Computed values

When C15 CaAl2 [Fd-3m] is calculated with r2SCAN+D3, the elastic stiffness constant C33 is 129 GPa, the elastic stiffness constant C44 is 47.2 GPa and the elastic stiffness constant C66 is 47.2 GPa.

We ran vdW-DF2 on C15 Rh2Y and found that its a-axis lattice constant is 7.735 Å. Experiment gives it a = 7.489 Å (C15 (MgCu2 type)).

We ran optB88-vdW on SrHI3O9 [P21/c] and found that its volume is 14.8 Å³/atom.

When titanite-type CaSi2O5 [C2/c] is calculated with MS2, the calculated VBM–CBM gap is 5.54 eV.

When Ba2ZnWO6 [Fm-3m] is calculated with PBE+D3, the static dielectric constant ε0 is 34.5. As measured, it has a static permittivity of 28.1 (ceramic, at 8 GHz, sintered at 1340 C).

When V5Ge3 [I4/mcm] is calculated with GGA-PBE, the volume is 13.9 Å³/atom. In experiments on V5Ge3 (P63/mcm), the volume is 14.23 Å³/atom (diffraction).

We ran LC-ωPBE on Pb7O4(BO3)Br3 [C2/c] (on the r2SCAN structure) and found that its calculated minimum direct energy gap is 7.48 eV.

When pyrite-type NiS2 [Pa-3] (on the r2SCAN structure) is calculated with TASK, the calculated VBM–CBM gap is 0.46 eV. Measurements on it find a band gap of 0.3 eV (vaesite, 300 K, approximate value).

When anti-ReO3 cuprous nitride is calculated with r²SCAN, the a-axis lattice constant is 3.785 Å. Experiment gives it a = 3.82 Å (anti-ReO3).

We ran HSE on hexagonal rhenium diboride and found that its E_form is -0.50 eV atom⁻¹.

When orthorhombic BaHgSe2 [Pmc21, no. 26] is calculated with r2SCAN+D3, the E_form is -1.37 eV atom⁻¹.

When monoclinic GeP4Rb4S12 [C2/c, no. 15] is calculated with optB86b-vdW, the calculated VBM–CBM gap is 1.93 eV. As measured, GeP4Rb4S12 (monoclinic) has a band gap of 3.0 eV.

We ran AM05 on skutterudite rhodium triarsenide and found that its a-axis lattice constant is 8.446 Å. In experiments on it, a = 8.443 Å (skutterudite, 298 K).

We ran r2SCAN0 on orthorhombic samarium monoaluminate and found that its orientation-averaged shear modulus G is 133 GPa, its orientation-averaged Young's modulus is 329 GPa, its isotropic Poisson ratio ν is 0.239, its elastic stiffness constant C11 is 333 GPa, its elastic stiffness constant C12 is 112 GPa and its elastic stiffness constant C13 is 119 GPa. When SmAlO3 (Pnma) is measured, the shear modulus is 123 GPa (perovskite, isotropic aggregate value).

When rock salt europium monotelluride is calculated with RPBE, the B0 is 28 GPa. In experiments on it, the bulk modulus is 40 GPa (298 K).

When tetragonal I4STl6 [P4/mnc, no. 128] is calculated with r²SCAN, the E_form is -0.69 eV atom⁻¹. Experimentally, it has a formation enthalpy of -595.1 kJ/mol (298 K, EMF).

We ran PBEsol-1/2 on SrSeO4 [P21/c] (on the r2SCAN structure) and found that its calculated VBM–CBM gap is 5.50 eV.

We ran r²SCAN on wolframite-type magnesium wolframate and found that its calculated VBM–CBM gap is 3.80 eV. Measurements on it find a band gap of 4.06 eV (wolframite, monoclinic).

When Magnéli phase tetravanadium heptoxide is calculated with vdW-DF2, the volume is 10.7 Å³/atom. Measurements on it find a volume of 9.82 Å³/atom (diffraction).

We ran r2SCAN+D3 on orthorhombic B6LaNi12 [Cmc21, no. 36] and found that its spin magnetic moment μS on the nickel atom is 0.00 Bohr magnetons.

When rutile-type cobalt difluoride (on the r2SCAN+U structure) is calculated with RPA, the atomization energy per atom is 4.10 eV atom⁻¹. In the lab, it shows a cohesive energy of 4.37 eV per atom (heats of formation).

When CsCl-type AgLa [Pm-3m, no. 221] is calculated with optB88-vdW, the elastic stiffness constant C33 is 67.1 GPa, the elastic stiffness constant C44 is 22.5 GPa and the elastic stiffness constant C66 is 22.5 GPa. In the lab, it shows a C44 of 20.9 GPa (270 K, elastic constant measurement).

When monoclinic sodium metathioantimonite [C2/c, no. 15] is calculated with PBE0, the volume is 24.6 Å³/atom. Experiment gives NaSbS2 (P-1) a volume of 23.95 Å³/atom (diffraction).

When orthorhombic MgSe4SnSr [Fdd2, no. 43] is calculated with rev-vdW-DF2, the E_form is -1.12 eV atom⁻¹.